C$_{12}$H$_{12}$CrO$_{6}$ in R3, pressure: 1 GPa by HSE06+D3(BJ) -> mean atomic volume 9 A^3/atom [experiment: C12H12CrO6 (R3) at ambient pressure: volume = 10.30 Å³/atom (293 K, diffraction)]
BaAs$_{2}$Nb$_{2}$O$_{9}$ in I4/mmm by vdW-DF -> calculated minimum direct band gap 1.159 eV
wurtzite indium monoantimonide, uniaxial [0001] strain of +2.4%, laterally clamped by LDA (VWN) -> calculated electronic band gap 0.0 eV [experiment: unstrained InSb (zinc blende, F-43m): band gap = 0.23 eV (literature experimental data extrapolated to 0 K)]
Ti$_{2}$MnIr$_{2}$CoAl$_{2}$ in P-4m2 by DFT (r2SCAN) (remark: doubtful: the run may have ended in a false, metastable or unconverged electronic or spin state) -> frequency of the lowest Γ-point optical mode (negative values denote imaginary frequencies) -196.2 cm⁻¹
Cs$_{2}$La$_{2}$Bi$_{2}$S in I4/mmm by SOGGA -> near-Fermi-level density of states (DOS, window half-width ≈ 0.2 eV) 0.521 states/eV per atom
delta-Al$_{3}$Ni$_{2}$ by DFT (PBEsol) -> mean atomic volume 13 A^3/atom
NbMoSe$_{4}$ in Pmmn by r2SCAN+D3(BJ) -> calculated electronic band gap 0.0 eV
FeNi$_{2}$B in Pnma, biaxial ε$_{∥}$ = +0.5%, (001) plane by PBEsol+DMFT -> largest paramagnetic-state d-shell local moment at long times 1.809 μ_B, maximum instantaneous local moment of a d shell 2.333 μ_B
Bi$_{3}$Sb$_{2}$Te$_{2}$ in C2/m by PET-OMAD-S (machine-learned potential) -> G$_{VRH}$ 12.09 GPa, Young's modulus E in the Hill approximation 33.00 GPa, ν$_{H}$ 0.364, longitudinal sound speed in the polycrystalline material 2.685 km s⁻¹, polycrystalline transverse sound velocity 1.240 km s⁻¹, θ$_{D}$ from the mean sound velocity 128.4 K
half-Heusler YNiBi in F-43m, biaxial ε$_{∥}$ = -2%, (001) plane by optB88-vdW (remark: without LO-TO splitting) -> highest phonon wavenumber at q = 0 (without LO–TO splitting) 188 cm⁻¹
orthorhombic RbLi2BrCl2 in Immm, under uniaxial strain of -1.6% in the [010] direction by hybrid DFT (HSE06) -> calculated electronic band gap 6.1 eV
hcp elemental chromium in P6$_{3}$/mmc by DFT (PBEsol) -> near-Fermi-level density of states (DOS, window half-width ≈ 0.2 eV) 1.520 states/eV per atom, ⟨v$_{F}$⟩ 3.300 10⁵ m/s, structural energy difference ΔE relative to the bcc phase 419.6 meV atom⁻¹
CuMnO$_{2}$ in P-1 by DFT (r2SCAN) -> G$_{VRH}$ 43.92 GPa, Young's modulus E in the Hill approximation 118.5 GPa, largest local magnetic moment (spin contribution) 3.700 μ_B, ν$_{H}$ 0.349, longitudinal sound speed in the polycrystalline material 5.900 km s⁻¹, polycrystalline transverse sound velocity 2.840 km s⁻¹ [experiment: ordered moment = 3.05 μB (triclinic, magnetically ordered, powder, for Mn, earlier neutron diffraction)]
HfPtS$_{3}$Te in P3m1 by DFT-LDA (remark: doubtful: the gap is so narrow that the bands may be inverted) -> harmonic average of the effective mass of holes over crystal directions 1.502 mₑ
Rh2Pt4In7Sn in Pm, -0.8% uniaxial strain along [100] by PET-MAD-S 1.6 (machine-learned potential) -> strain energy 0.248 meV atom⁻¹, σ (uniaxial, tension positive) -0.504 GPa
MoPt$_{3}$ in Pm-3m, biaxial ε$_{∥}$ = +1.5%, (001) plane by DFT (PBEsol) -> mean atomic volume 15 A^3/atom
BTe in Fmm2 by rev-vdW-DF2 -> absorption edge at α = 10 μm⁻¹ 2.780 eV, reflectivity at 589 nm 31.26 %, refractive index n (λ = 589 nm) 3.536, optical constant k at λ = 589 nm 0.000, refractive index n (λ = 193 nm) 1.379, optical constant k at λ = 193 nm 2.425
RbAsBr4 in C2 by SevenNet-l3i5 (machine-learned potential) -> frequency of the lowest Γ-point optical mode (negative values denote imaginary frequencies) 25.43 cm⁻¹
CeIrAl$_{4}$Si$_{2}$ in P4/mmm by rVV10 -> mean atomic volume 18 A^3/atom
BaSc4Ga5 in P4/mmm by AM05 -> calculated electronic band gap 0.0 eV
Cs2CoSeSF in Cm, +1% uniaxial strain along [11-20] by BEEF-vdW -> calculated minimum direct band gap 0.936 eV
In$_{3}$Ga$_{4}$AlP$_{8}$ in Pm by DFT (r2SCAN) -> median of the optical transition energies 4.674 eV
carbon diselenide in Pa-3 by DFT-LDA -> calculated electronic band gap 2.0 eV
ZnAl2HfN4 in I-42m by hybrid DFT (HSE06) -> calculated minimum direct band gap 4.496 eV
C6H4F4Br2P2 in P-1 by rVV10 -> electron effective mass 2.56 mₑ
HgCd$_{3}$S$_{4}$ in R3m by DFT (PBEsol) -> θ$_{D}$ from the mean sound velocity 201.9 K
Cs$_{2}$ScBr$_{5}$ in P4/mmm by PET-OMAD-S (machine-learned potential) -> G$_{VRH}$ 5.93 GPa, Young's modulus E in the Hill approximation 15.07 GPa, stiffness matrix element C11 19.14 GPa, stiffness matrix element C12 1.97 GPa, stiffness matrix element C13 5.66 GPa, stiffness matrix element C33 43.35 GPa
monoclinic Al<sub>3</sub>GaInSb<sub>5</sub> in Cm, (001)-plane biaxial strain: +0.8% by DFT (PBEsol) -> calculated electronic band gap 0.6 eV
Hf2Ta2SSe7 in P3m1 by OFR2 -> near-Fermi-level density of states (DOS, window half-width ≈ 0.4 eV) 0.360 states/eV per atom
Ti$_{4}$Mn$_{3}$Fe in P4/mmm by PET-OMat-S (machine-learned potential) (remark: without LO-TO splitting) -> highest phonon wavenumber at q = 0 (without LO–TO splitting) 325 cm⁻¹
HfSi$_{5}$N$_{8}$ in F-43m by GFN1-xTB (tight binding) (remark: doubtful) -> electron effective mass 5.00 mₑ
InV$_{4}$NiSe$_{8}$ in F-43m by DFT (PBEsol) -> bulk modulus B 96 GPa